First-principles data

| compound | system | method | calculated band gap [eV] | experiment |
|---|---|---|---|---|
| baddeleyite TiO₂ (100) | 14.1-Å-thick slab | HSEsol | 3.7 | bulk TiO2 (anatase, I41/amd): band gap 3.2 eV |